Simulation summary

Ba5P5I3 (space group C2/m)
functional: r2SCAN+rVV10
volume: 35.1 Å^3/atom
experiment: volume 35.28 Å³/atom (diffraction)